At the r2SCAN, harmonic level, BeCaGe in P-6m2 shows a r2SCAN frequency of the lowest optical mode at Γ (negative values denote imaginary frequencies) of 167 cm-1, a highest optical phonon frequency at the Gamma point calculated with r2SCAN without LO/TO splitting of 442 cm-1, a softest cell-doubling zone-boundary phonon in r2SCAN (imaginary frequencies given as negative) of 93 cm-1, a largest imaginary phonon frequency (r2SCAN, given as negative, 0 if none) of 0 cm-1, a phonon cutoff frequency from r2SCAN of 526 cm-1 and a r²SCAN mean phonon frequency of 250 cm-1. At the r2SCAN, harmonic level, Mg6NiO8 in Fm-3m shows a r2SCAN frequency of the lowest optical mode at Γ (negative values denote imaginary frequencies) of 233 cm-1, a highest optical phonon frequency at the Gamma point calculated with r2SCAN without LO/TO splitting of 592 cm-1, a softest cell-doubling zone-boundary phonon in r2SCAN (imaginary frequencies given as negative) of 148 cm-1, a largest imaginary phonon frequency (r2SCAN, given as negative, 0 if none) of 0 cm-1, a phonon cutoff frequency from r2SCAN of 688 cm-1 and a r²SCAN mean phonon frequency of 418 cm-1. At the r2SCAN+rVV10, harmonic level, monazite-type CaSO4 in P21/c shows a r2SCAN frequency of the lowest optical mode at Γ (negative values denote imaginary frequencies) of 89 cm-1, a highest optical phonon frequency at the Gamma point calculated with r2SCAN without LO/TO splitting of 1227 cm-1, a softest cell-doubling zone-boundary phonon in r2SCAN (imaginary frequencies given as negative) of 58 cm-1, a largest imaginary phonon frequency (r2SCAN, given as negative, 0 if none) of 0 cm-1, a phonon cutoff frequency from r2SCAN of 1250 cm-1 and a r²SCAN mean phonon frequency of 493 cm-1. When CaSO4 (Cmcm) is measured, the highest zone-centre phonon is 1160 cm⁻¹ (Raman). According to harmonic phonons (r2SCAN, with PBEsol+U's Born charges), NiO4S in Cmcm has a r2SCAN frequency of the lowest optical mode at Γ (negative values denote imaginary frequencies) of 164 cm-1, a highest optical phonon frequency at the Gamma point calculated with r2SCAN without LO/TO splitting of 1259 cm-1, a softest cell-doubling zone-boundary phonon in r2SCAN (imaginary frequencies given as negative) of 100 cm-1, a largest imaginary phonon frequency (r2SCAN, given as negative, 0 if none) of 0 cm-1, a phonon cutoff frequency from r2SCAN of 1268 cm-1 and a r²SCAN mean phonon frequency of 507 cm-1. At the r2SCAN+rVV10, harmonic level, Be4MgSe5 in I-4 (element: Mg) shows a r2SCAN frequency of the lowest optical mode at Γ (negative values denote imaginary frequencies) of 119 cm-1, a highest optical phonon frequency at the Gamma point calculated with r2SCAN without LO/TO splitting of 535 cm-1, a softest cell-doubling zone-boundary phonon in r2SCAN (imaginary frequencies given as negative) of 74 cm-1, a largest imaginary phonon frequency (r2SCAN, given as negative, 0 if none) of 0 cm-1, a phonon cutoff frequency from r2SCAN of 571 cm-1 and a r²SCAN mean phonon frequency of 293 cm-1. According to r2SCAN, harmonic, Ca3Li4O5 in R-3m has a r2SCAN frequency of the lowest optical mode at Γ (negative values denote imaginary frequencies) of 117 cm-1, a highest optical phonon frequency at the Gamma point calculated with r2SCAN without LO/TO splitting of 670 cm-1, a softest cell-doubling zone-boundary phonon in r2SCAN (imaginary frequencies given as negative) of 59 cm-1, a largest imaginary phonon frequency (r2SCAN, given as negative, 0 if none) of 0 cm-1, a phonon cutoff frequency from r2SCAN of 731 cm-1 and a r²SCAN mean phonon frequency of 359 cm-1. According to r2SCAN, harmonic, Ba2PRb2Sb in P-6m2 (element: Ba) has a r2SCAN frequency of the lowest optical mode at Γ (negative values denote imaginary frequencies) of -24 cm-1, a highest optical phonon frequency at the Gamma point calculated with r2SCAN without LO/TO splitting of 130 cm-1, a softest cell-doubling zone-boundary phonon in r2SCAN (imaginary frequencies given as negative) of -31 cm-1, a largest imaginary phonon frequency (r2SCAN, given as negative, 0 if none) of -31 cm-1 and a phonon cutoff frequency from r2SCAN of 182 cm-1. At the r2SCAN, harmonic level, HfOZr in P31m shows a r2SCAN frequency of the lowest optical mode at Γ (negative values denote imaginary frequencies) of 115 cm-1, a highest optical phonon frequency at the Gamma point calculated with r2SCAN without LO/TO splitting of 450 cm-1, a softest cell-doubling zone-boundary phonon in r2SCAN (imaginary frequencies given as negative) of 79 cm-1, a largest imaginary phonon frequency (r2SCAN, given as negative, 0 if none) of 0 cm-1, a phonon cutoff frequency from r2SCAN of 456 cm-1 and a r²SCAN mean phonon frequency of 240 cm-1. According to r2SCAN, harmonic, PrNiC2 in Amm2 (element: Ni) has a r2SCAN frequency of the lowest optical mode at Γ (negative values denote imaginary frequencies) of 160 cm-1, a highest optical phonon frequency at the Gamma point calculated with r2SCAN without LO/TO splitting of 1380 cm-1, a softest cell-doubling zone-boundary phonon in r2SCAN (imaginary frequencies given as negative) of 64 cm-1, a largest imaginary phonon frequency (r2SCAN, given as negative, 0 if none) of 0 cm-1, a phonon cutoff frequency from r2SCAN of 1382 cm-1 and a r²SCAN mean phonon frequency of 373 cm-1. At the harmonic phonons (r2SCAN, with PBEsol+U's Born charges) level, post-perovskite F3NaNi shows a r2SCAN frequency of the lowest optical mode at Γ (negative values denote imaginary frequencies) of 95 cm-1, a highest optical phonon frequency at the Gamma point calculated with r2SCAN without LO/TO splitting of 488 cm-1, a softest cell-doubling zone-boundary phonon in r2SCAN (imaginary frequencies given as negative) of 56 cm-1, a largest imaginary phonon frequency (r2SCAN, given as negative, 0 if none) of 0 cm-1, a phonon cutoff frequency from r2SCAN of 543 cm-1 and a r²SCAN mean phonon frequency of 263 cm-1. At the harmonic phonons (r2SCAN, with PBEsol+U's Born charges) level, FeMgO6SrY in Pc shows a r2SCAN frequency of the lowest optical mode at Γ (negative values denote imaginary frequencies) of 97 cm-1, a highest optical phonon frequency at the Gamma point calculated with r2SCAN without LO/TO splitting of 709 cm-1, a softest cell-doubling zone-boundary phonon in r2SCAN (imaginary frequencies given as negative) of 80 cm-1, a largest imaginary phonon frequency (r2SCAN, given as negative, 0 if none) of 0 cm-1, a phonon cutoff frequency from r2SCAN of 714 cm-1 and a r²SCAN mean phonon frequency of 353 cm-1. According to r2SCAN, harmonic, Sr6Mg23Cd in Fm-3m has a r2SCAN frequency of the lowest optical mode at Γ (negative values denote imaginary frequencies) of 29 cm-1, a highest optical phonon frequency at the Gamma point calculated with r2SCAN without LO/TO splitting of 265 cm-1, a softest cell-doubling zone-boundary phonon in r2SCAN (imaginary frequencies given as negative) of 11 cm-1, a largest imaginary phonon frequency (r2SCAN, given as negative, 0 if none) of 0 cm-1, a phonon cutoff frequency from r2SCAN of 265 cm-1 and a r²SCAN mean phonon frequency of 150 cm-1. At the r2SCAN, harmonic level, Ba2Ge3Hf2O12 in P212121 shows a r2SCAN frequency of the lowest optical mode at Γ (negative values denote imaginary frequencies) of 38 cm-1, a highest optical phonon frequency at the Gamma point calculated with r2SCAN without LO/TO splitting of 913 cm-1, a softest cell-doubling zone-boundary phonon in r2SCAN (imaginary frequencies given as negative) of 30 cm-1, a largest imaginary phonon frequency (r2SCAN, given as negative, 0 if none) of 0 cm-1, a phonon cutoff frequency from r2SCAN of 919 cm-1 and a r²SCAN mean phonon frequency of 354 cm-1. According to r2SCAN, harmonic, LiO2Ti in I41/amd has a r2SCAN frequency of the lowest optical mode at Γ (negative values denote imaginary frequencies) of 133 cm-1, a highest optical phonon frequency at the Gamma point calculated with r2SCAN without LO/TO splitting of 524 cm-1, a softest cell-doubling zone-boundary phonon in r2SCAN (imaginary frequencies given as negative) of 47 cm-1, a largest imaginary phonon frequency (r2SCAN, given as negative, 0 if none) of 0 cm-1, a phonon cutoff frequency from r2SCAN of 582 cm-1 and a r²SCAN mean phonon frequency of 387 cm-1. According to r2SCAN, harmonic, B2CNi2Pr in I4/mmm (element: Ni) has a r2SCAN frequency of the lowest optical mode at Γ (negative values denote imaginary frequencies) of 137 cm-1, a highest optical phonon frequency at the Gamma point calculated with r2SCAN without LO/TO splitting of 1248 cm-1, a softest cell-doubling zone-boundary phonon in r2SCAN (imaginary frequencies given as negative) of 94 cm-1, a largest imaginary phonon frequency (r2SCAN, given as negative, 0 if none) of 0 cm-1, a phonon cutoff frequency from r2SCAN of 1252 cm-1 and a r²SCAN mean phonon frequency of 367 cm-1. At the r2SCAN, harmonic level, AlBiLaO4Sr2 in P4/nmm shows a r2SCAN frequency of the lowest optical mode at Γ (negative values denote imaginary frequencies) of 39 cm-1, a highest optical phonon frequency at the Gamma point calculated with r2SCAN without LO/TO splitting of 745 cm-1, a softest cell-doubling zone-boundary phonon in r2SCAN (imaginary frequencies given as negative) of 21 cm-1 and a phonon cutoff frequency from r2SCAN of 745 cm-1. According to r2SCAN, harmonic, AlLa2O6Sc in R-3 has a r2SCAN frequency of the lowest optical mode at Γ (negative values denote imaginary frequencies) of 34 cm-1, a highest optical phonon frequency at the Gamma point calculated with r2SCAN without LO/TO splitting of 731 cm-1, a softest cell-doubling zone-boundary phonon in r2SCAN (imaginary frequencies given as negative) of 63 cm-1, a largest imaginary phonon frequency (r2SCAN, given as negative, 0 if none) of 0 cm-1, a phonon cutoff frequency from r2SCAN of 731 cm-1 and a r²SCAN mean phonon frequency of 342 cm-1. At the r2SCAN+rVV10, harmonic level, Ba2Ge4Te3Se7 in F-43m shows a r2SCAN frequency of the lowest optical mode at Γ (negative values denote imaginary frequencies) of -12 cm-1, a highest optical phonon frequency at the Gamma point calculated with r2SCAN without LO/TO splitting of 315 cm-1, a softest cell-doubling zone-boundary phonon in r2SCAN (imaginary frequencies given as negative) of 20 cm-1, a largest imaginary phonon frequency (r2SCAN, given as negative, 0 if none) of -12 cm-1 and a phonon cutoff frequency from r2SCAN of 315 cm-1. According to r2SCAN, harmonic, HfO2 in P21/c has a r2SCAN frequency of the lowest optical mode at Γ (negative values denote imaginary frequencies) of -113 cm-1, a highest optical phonon frequency at the Gamma point calculated with r2SCAN without LO/TO splitting of 776 cm-1, a softest cell-doubling zone-boundary phonon in r2SCAN (imaginary frequencies given as negative) of -106 cm-1, a largest imaginary phonon frequency (r2SCAN, given as negative, 0 if none) of -113 cm-1 and a phonon cutoff frequency from r2SCAN of 784 cm-1. In the lab, HfO2 (monoclinic, P21/c) shows a highest zone-centre phonon of 774 cm⁻¹ (highest Raman-active mode, Raman spectroscopy). According to r2SCAN, harmonic, AcHO in R-3m has a r2SCAN frequency of the lowest optical mode at Γ (negative values denote imaginary frequencies) of 76 cm-1, a highest optical phonon frequency at the Gamma point calculated with r2SCAN without LO/TO splitting of 881 cm-1, a softest cell-doubling zone-boundary phonon in r2SCAN (imaginary frequencies given as negative) of 37 cm-1, a largest imaginary phonon frequency (r2SCAN, given as negative, 0 if none) of 0 cm-1, a phonon cutoff frequency from r2SCAN of 1016 cm-1 and a r²SCAN mean phonon frequency of 415 cm-1. According to r2SCAN, harmonic, Li2O2 in P-6m2 has a r2SCAN frequency of the lowest optical mode at Γ (negative values denote imaginary frequencies) of 251 cm-1, a highest optical phonon frequency at the Gamma point calculated with r2SCAN without LO/TO splitting of 841 cm-1, a softest cell-doubling zone-boundary phonon in r2SCAN (imaginary frequencies given as negative) of 70 cm-1, a largest imaginary phonon frequency (r2SCAN, given as negative, 0 if none) of 0 cm-1, a phonon cutoff frequency from r2SCAN of 843 cm-1 and a r²SCAN mean phonon frequency of 401 cm-1. Experiment gives Li2O2 (P63/mmc) a highest zone-centre phonon of 790 cm⁻¹ (powder, Raman). At the r2SCAN, harmonic level, Ag9Au6KRb2 in P6/mmm shows a r2SCAN frequency of the lowest optical mode at Γ (negative values denote imaginary frequencies) of 41 cm-1, a highest optical phonon frequency at the Gamma point calculated with r2SCAN without LO/TO splitting of 183 cm-1, a softest cell-doubling zone-boundary phonon in r2SCAN (imaginary frequencies given as negative) of 19 cm-1, a largest imaginary phonon frequency (r2SCAN, given as negative, 0 if none) of 0 cm-1, a phonon cutoff frequency from r2SCAN of 186 cm-1 and a r²SCAN mean phonon frequency of 95 cm-1. At the r2SCAN, harmonic level, K2Pd3Te4 in Fddd (element: K) shows a r2SCAN frequency of the lowest optical mode at Γ (negative values denote imaginary frequencies) of 17 cm-1, a highest optical phonon frequency at the Gamma point calculated with r2SCAN without LO/TO splitting of 212 cm-1, a softest cell-doubling zone-boundary phonon in r2SCAN (imaginary frequencies given as negative) of 11 cm-1, a largest imaginary phonon frequency (r2SCAN, given as negative, 0 if none) of 0 cm-1, a phonon cutoff frequency from r2SCAN of 212 cm-1 and a r²SCAN mean phonon frequency of 106 cm-1. According to r2SCAN, harmonic, CdCs2GeI6 in Fm-3m has a r2SCAN frequency of the lowest optical mode at Γ (negative values denote imaginary frequencies) of -14 cm-1, a highest optical phonon frequency at the Gamma point calculated with r2SCAN without LO/TO splitting of 126 cm-1, a softest cell-doubling zone-boundary phonon in r2SCAN (imaginary frequencies given as negative) of -46 cm-1, a largest imaginary phonon frequency (r2SCAN, given as negative, 0 if none) of -46 cm-1 and a phonon cutoff frequency from r2SCAN of 139 cm-1. At the r2SCAN, harmonic level, Li13Cr3Mn2Si10HF10 in P4mm shows a r2SCAN frequency of the lowest optical mode at Γ (negative values denote imaginary frequencies) of 33 cm-1, a highest optical phonon frequency at the Gamma point calculated with r2SCAN without LO/TO splitting of 1123 cm-1, a softest cell-doubling zone-boundary phonon in r2SCAN (imaginary frequencies given as negative) of 14 cm-1, a largest imaginary phonon frequency (r2SCAN, given as negative, 0 if none) of 0 cm-1, a phonon cutoff frequency from r2SCAN of 1123 cm-1 and a r²SCAN mean phonon frequency of 327 cm-1. According to harmonic phonons (r2SCAN, with PBEsol+U's Born charges), V5O4S in P63/mmc has a r2SCAN frequency of the lowest optical mode at Γ (negative values denote imaginary frequencies) of 65 cm-1, a highest optical phonon frequency at the Gamma point calculated with r2SCAN without LO/TO splitting of 461 cm-1, a softest cell-doubling zone-boundary phonon in r2SCAN (imaginary frequencies given as negative) of 33 cm-1, a largest imaginary phonon frequency (r2SCAN, given as negative, 0 if none) of 0 cm-1, a phonon cutoff frequency from r2SCAN of 555 cm-1 and a r²SCAN mean phonon frequency of 311 cm-1. At the r2SCAN, harmonic level, AuCdPd2 in P4/mmm shows a r2SCAN frequency of the lowest optical mode at Γ (negative values denote imaginary frequencies) of 76 cm-1, a highest optical phonon frequency at the Gamma point calculated with r2SCAN without LO/TO splitting of 183 cm-1, a softest cell-doubling zone-boundary phonon in r2SCAN (imaginary frequencies given as negative) of 44 cm-1, a largest imaginary phonon frequency (r2SCAN, given as negative, 0 if none) of 0 cm-1, a phonon cutoff frequency from r2SCAN of 187 cm-1 and a r²SCAN mean phonon frequency of 117 cm-1. According to r2SCAN+rVV10, harmonic, AgS2Y in P-3m1 (element: Ag) has a r2SCAN frequency of the lowest optical mode at Γ (negative values denote imaginary frequencies) of 30 cm-1, a highest optical phonon frequency at the Gamma point calculated with r2SCAN without LO/TO splitting of 284 cm-1, a softest cell-doubling zone-boundary phonon in r2SCAN (imaginary frequencies given as negative) of 19 cm-1, a largest imaginary phonon frequency (r2SCAN, given as negative, 0 if none) of 0 cm-1, a phonon cutoff frequency from r2SCAN of 328 cm-1 and a r²SCAN mean phonon frequency of 163 cm-1. According to r2SCAN, harmonic, BeGeTi in P63/mmc has a r2SCAN frequency of the lowest optical mode at Γ (negative values denote imaginary frequencies) of 159 cm-1, a highest optical phonon frequency at the Gamma point calculated with r2SCAN without LO/TO splitting of 640 cm-1, a softest cell-doubling zone-boundary phonon in r2SCAN (imaginary frequencies given as negative) of 87 cm-1, a largest imaginary phonon frequency (r2SCAN, given as negative, 0 if none) of 0 cm-1, a phonon cutoff frequency from r2SCAN of 676 cm-1 and a r²SCAN mean phonon frequency of 314 cm-1. According to r2SCAN, harmonic, Li3PoF in Pm-3m has a r2SCAN frequency of the lowest optical mode at Γ (negative values denote imaginary frequencies) of 52 cm-1, a highest optical phonon frequency at the Gamma point calculated with r2SCAN without LO/TO splitting of 305 cm-1, a softest cell-doubling zone-boundary phonon in r2SCAN (imaginary frequencies given as negative) of -27 cm-1, a phonon cutoff frequency from r2SCAN of 446 cm-1 and an octahedral tilt mode frequency (r2SCAN, negative if imaginary) of 187 cm-1. According to r2SCAN, harmonic, CsCl-type FNa has a r2SCAN frequency of the lowest optical mode at Γ (negative values denote imaginary frequencies) of 189 cm-1, a highest optical phonon frequency at the Gamma point calculated with r2SCAN without LO/TO splitting of 189 cm-1, a softest cell-doubling zone-boundary phonon in r2SCAN (imaginary frequencies given as negative) of 62 cm-1, a largest imaginary phonon frequency (r2SCAN, given as negative, 0 if none) of 0 cm-1, a phonon cutoff frequency from r2SCAN of 398 cm-1 and a r²SCAN mean phonon frequency of 210 cm-1. When FNa (Fm-3m) is measured, the highest zone-centre phonon is 250.5 cm⁻¹. At the r2SCAN, harmonic level, N4Nb2Y in Cmcm shows a r2SCAN frequency of the lowest optical mode at Γ (negative values denote imaginary frequencies) of 78 cm-1, a highest optical phonon frequency at the Gamma point calculated with r2SCAN without LO/TO splitting of 703 cm-1, a softest cell-doubling zone-boundary phonon in r2SCAN (imaginary frequencies given as negative) of 47 cm-1, a largest imaginary phonon frequency (r2SCAN, given as negative, 0 if none) of 0 cm-1, a phonon cutoff frequency from r2SCAN of 708 cm-1 and a r²SCAN mean phonon frequency of 359 cm-1.